First-principles data

At the PET-MAD-S 1.6 (machine-learned potential) level, W<sub>4</sub>Mo<sub>2</sub>C<sub>3</sub>Si<sub>3</sub> in P3m1, no. 156 shows a G<sub>VRH</sub> of 132.6 GPa, a Hill-averaged Young's modulus of 338.8 GPa, an elastic stiffness c11 of 380.6 GPa, an elastic stiffness c12 of 160.3 GPa, an elastic stiffness c13 of 200.5 GPa and an elastic stiffness c33 of 408.9 GPa.
According to PET-OMAD-S (machine-learned potential), Li<sub>2</sub>YSbSe<sub>4</sub> in P2/m, no. 10 has a G<sub>VRH</sub> of 25.68 GPa, a Hill-averaged Young's modulus of 63.67 GPa, a highest Γ-point phonon frequency of the simulation cell of 265.8 cm-1, a Poisson's ratio (Voigt–Reuss–Hill average) of 0.240, a longitudinal acoustic velocity (polycrystalline average) of 3.866 km/s and a polycrystalline shear wave velocity of 2.262 km/s.
According to PET-OMAD-S (machine-learned potential), In<sub>5</sub>N<sub>3</sub>As<sub>2</sub> in C2, no. 5 has a G<sub>VRH</sub> of 37.58 GPa, a Hill-averaged Young's modulus of 99.06 GPa, a Poisson's ratio (Voigt–Reuss–Hill average) of 0.318, an empirically predicted hardness H<sub>V</sub> of 5.674 GPa, a longitudinal acoustic velocity (polycrystalline average) of 4.667 km/s and a polycrystalline shear wave velocity of 2.411 km/s.
According to N12, In3Al3P2Sb4 in P3m1 has a G<sub>VRH</sub> of 28.74 GPa, a Hill-averaged Young's modulus of 73.46 GPa, an elastic stiffness c11 of 96.00 GPa, an elastic stiffness c12 of 39.17 GPa, an elastic stiffness c13 of 27.80 GPa and an elastic stiffness c33 of 114.7 GPa.
At the PET-OMAD-S (machine-learned potential) level, LaInAlSn in Pmmm shows a G<sub>VRH</sub> of 27.71 GPa, a Hill-averaged Young's modulus of 72.71 GPa, a Poisson's ratio (Voigt–Reuss–Hill average) of 0.312, a longitudinal acoustic velocity (polycrystalline average) of 3.865 km/s, a polycrystalline shear wave velocity of 2.020 km/s and a Debye characteristic temperature from elastic data of 231.9 K.
At the MACE-MPA-0 (machine-learned potential) level, SrAu2Zn2 in I4/mmm shows a G<sub>VRH</sub> of 15.05 GPa, a Hill-averaged Young's modulus of 41.53 GPa, an elastic stiffness c11 of 70.03 GPa, an elastic stiffness c12 of 44.00 GPa, an elastic stiffness c13 of 54.68 GPa and an elastic stiffness c33 of 80.85 GPa.
According to HSE, Ca<sub>2</sub>CoO<sub>3</sub> in P-3m1, no. 164 has a G<sub>VRH</sub> of 61.57 GPa, a Hill-averaged Young's modulus of 160.3 GPa, an elastic stiffness c11 of 212.4 GPa, an elastic stiffness c12 of 118.9 GPa, an elastic stiffness c13 of 78.70 GPa and an elastic stiffness c33 of 233.9 GPa.
At the GGA-PBEsol level, YSc2In3Se6 in C2/m shows a G<sub>VRH</sub> of 27.00 GPa, a Hill-averaged Young's modulus of 67.70 GPa, a Poisson's ratio (Voigt–Reuss–Hill average) of 0.254, a longitudinal acoustic velocity (polycrystalline average) of 3.865 km/s, a polycrystalline shear wave velocity of 2.221 km/s and a Debye characteristic temperature from elastic data of 250.5 K.
According to r²SCAN, Ba<sub>2</sub>IrNiO<sub>6</sub> in Fm-3m, no. 225 has a G<sub>VRH</sub> of 76.12 GPa, a Hill-averaged Young's modulus of 194.2 GPa, a maximum spin magnetic moment on a single atom of 1.763 Bohr magnetons, a Poisson's ratio (Voigt–Reuss–Hill average) of 0.276, a longitudinal acoustic velocity (polycrystalline average) of 5.559 km/s and a polycrystalline shear wave velocity of 3.093 km/s.
According to r²SCAN, cubic SrF<sub>2</sub> in Fm-3m, no. 225 (relaxed from the fluorite structure) has a G<sub>VRH</sub> of 35.31 GPa, a Hill-averaged Young's modulus of 91.63 GPa, an elastic stiffness c11 of 127.7 GPa, an elastic stiffness c12 of 49.13 GPa, an elastic stiffness c44 of 32.88 GPa and a Poisson's ratio (Voigt–Reuss–Hill average) of 0.297. As measured, SrF2 (Fm-3m) has a shear modulus of 34.6 GPa (fluorite, single crystal), a Young's modulus of 90 GPa (cubic, polycrystal, 293 K, isotropic average from single-crystal data), a C11 of 123.5 GPa (fluorite, single crystal, 300 K, ultrasonic), a C12 of 44.63 GPa (single crystal, 300 K), a C44 of 31.28 GPa (fluorite, single crystal, 300 K, ultrasonic) and a Poisson's ratio of 0.29 (cubic, polycrystal, 293 K).
At the PET-OMat-S (machine-learned potential) level, ordered Ta<sub>0.4</sub>Nb<sub>0.6</sub>N in P-6m2, no. 187 shows a G<sub>VRH</sub> of 215.3 GPa, a Hill-averaged Young's modulus of 529.9 GPa, an elastic stiffness c11 of 604.8 GPa, an elastic stiffness c12 of 188.2 GPa, an elastic stiffness c13 of 152.2 GPa and an elastic stiffness c33 of 764.1 GPa.
According to PET-MAD-S 1.6 (machine-learned potential), RaSrBiAsO<sub>6</sub> in R3, no. 146 has a G<sub>VRH</sub> of 32.94 GPa, a Hill-averaged Young's modulus of 91.27 GPa, an elastic stiffness c11 of 182.4 GPa, an elastic stiffness c12 of 112.2 GPa, an elastic stiffness c13 of 98.59 GPa and an elastic stiffness c33 of 209.1 GPa.
At the SevenNet-0 (machine-learned potential) level, AlPO<sub>2</sub>S<sub>2</sub> in P1, no. 1 shows a G<sub>VRH</sub> of 16.59 GPa, a Hill-averaged Young's modulus of 39.90 GPa, a Poisson's ratio (Voigt–Reuss–Hill average) of 0.203, a longitudinal acoustic velocity (polycrystalline average) of 4.548 km/s, a polycrystalline shear wave velocity of 2.777 km/s and a Debye characteristic temperature from elastic data of 337.3 K.
According to GGA-PBEsol, Na2LiVS2Se2 in P2 has a G<sub>VRH</sub> of 3.45 GPa, a Hill-averaged Young's modulus of 9.20 GPa, a highest Γ-point phonon frequency of the simulation cell of 499.3 cm-1, a mixing energy relative to Li<sub>3</sub>VS<sub>2</sub>Se<sub>2</sub> and Na<sub>3</sub>VS<sub>2</sub>Se<sub>2</sub> in the Cmm2 structure of -4.325 meV atom⁻¹ and a longitudinal acoustic velocity (polycrystalline average) of 2.697 km/s.
At the MACE-MPA-0 (machine-learned potential) level, LaRuNiP<sub>2</sub> in I-4m2, no. 119 shows a G<sub>VRH</sub> of 41.54 GPa, a Hill-averaged Young's modulus of 110.2 GPa, an elastic stiffness c11 of 211.0 GPa, an elastic stiffness c12 of 79.86 GPa, an elastic stiffness c13 of 81.97 GPa and an elastic stiffness c33 of 104.8 GPa.
At the MACE-MPA-0 (machine-learned potential) level, Nb4Mo3Ir in Pmmm shows a G<sub>VRH</sub> of 94.40 GPa, a Hill-averaged Young's modulus of 251.6 GPa, a Poisson's ratio (Voigt–Reuss–Hill average) of 0.332, a longitudinal acoustic velocity (polycrystalline average) of 5.965 km/s, a polycrystalline shear wave velocity of 2.989 km/s and a Debye characteristic temperature from elastic data of 390.3 K.
According to PET-OMat-S (machine-learned potential), CuSbTe in C2/c, no. 15 has a G<sub>VRH</sub> of 18.44 GPa, a Hill-averaged Young's modulus of 46.12 GPa, a Poisson's ratio (Voigt–Reuss–Hill average) of 0.251, a longitudinal acoustic velocity (polycrystalline average) of 2.842 km/s, a polycrystalline shear wave velocity of 1.639 km/s and a Debye characteristic temperature from elastic data of 184.7 K.
At the rVV10 level, ordered GaSi<sub>0.25</sub>Ge<sub>0.75</sub>Te in Cm, no. 8 shows a G<sub>VRH</sub> of 20.44 GPa, a Hill-averaged Young's modulus of 50.77 GPa, a highest Γ-point phonon frequency of the simulation cell of 364.6 cm-1, a mixing energy relative to GaGeTe and GaSiTe in the R-3m structure of 2.581 meV atom⁻¹ and a Poisson's ratio (Voigt–Reuss–Hill average) of 0.242.
At the MACE-MPA-0 (machine-learned potential) level, dolomite-type SrMgC<sub>2</sub>O<sub>6</sub> shows a G<sub>VRH</sub> of 33.89 GPa, a Hill-averaged Young's modulus of 88.74 GPa, an elastic stiffness c11 of 172.1 GPa, an elastic stiffness c12 of 63.25 GPa, an elastic stiffness c13 of 48.63 GPa and an elastic stiffness c33 of 83.84 GPa.
According to PET-OMAD-S+D3(BJ) (machine-learned potential), In<sub>4</sub>GaAlN<sub>6</sub> in P3m1, no. 156 has a G<sub>VRH</sub> of 59.45 GPa, a Hill-averaged Young's modulus of 157.8 GPa, an elastic stiffness c11 of 230.8 GPa, an elastic stiffness c12 of 112.5 GPa, an elastic stiffness c13 of 100.5 GPa and an elastic stiffness c33 of 283.5 GPa.
At the GGA-PBEsol level, BrCs2IK2O in I4mm, tetragonal shows a G<sub>VRH</sub> of 5.42 GPa, a Hill-averaged Young's modulus of 14.13 GPa, an elastic stiffness c11 of 29.17 GPa, an elastic stiffness c12 of 10.62 GPa and an elastic stiffness c13 of 3.79 GPa.
According to GGA-PBEsol, CuSiPS in R3m, no. 160 has a G<sub>VRH</sub> of 46.76 GPa, a Hill-averaged Young's modulus of 121.4 GPa, an elastic stiffness c11 of 166.9 GPa, an elastic stiffness c12 of 70.02 GPa, an elastic stiffness c13 of 60.02 GPa and an elastic stiffness c33 of 186.3 GPa.
At the EAM (force field) level, AgAl<sub>7</sub> in P-1, no. 2 shows a G<sub>VRH</sub> of 26.32 GPa, a Hill-averaged Young's modulus of 71.78 GPa, a Poisson's ratio (Voigt–Reuss–Hill average) of 0.363, a longitudinal acoustic velocity (polycrystalline average) of 5.760 km/s, a polycrystalline shear wave velocity of 2.668 km/s and a Debye characteristic temperature from elastic data of 350.3 K.
At the SevenNet-0 (machine-learned potential) level, LaScGa4 in P6/mmm shows a G<sub>VRH</sub> of 16.68 GPa, a Hill-averaged Young's modulus of 46.28 GPa, an elastic stiffness c11 of 111.4 GPa, an elastic stiffness c12 of 74.95 GPa, an elastic stiffness c13 of 61.20 GPa and an elastic stiffness c33 of 61.83 GPa.